| crystal | space group | case | functional | result | experiment |
|---|---|---|---|---|---|
| HfPtSe3Te | #156 | - | optB88-vdW | formation energy from the elements -0.89 eV atom⁻¹ | - |
| AgCuNiSn | #25 | +3% uniaxial deformation along [001] | PET-OMat-S (machine-learned potential) | volume per atom 15.6 Å^3/atom | - |
| β-quartz GeO2 | P6222 | - | PW91 | volume per atom 16.9 Å^3/atom | GeO2 (P42/mnm): volume = 9.22 Å³/atom (diffraction) |
| Mg2ZrSnO6 | #123 | - | DFT (LDA) | calculated E_gap 0.91 eV | - |